Computed values

rhombohedral ZnS₂C₂O₆F₆ (space group R-3, #148) by r²SCAN+D3(BJ) -> a 4.904 Å, c-axis length 30.87 Å, ρ_calc 2.817 g/cc, avg. NN distance r_NN 1.432 Å, average distance d_avg from S to the 3 nearest atoms 1.455 Å [measured: a = 4.979, c = 31.317 Å (synchrotron X-ray powder diffraction)]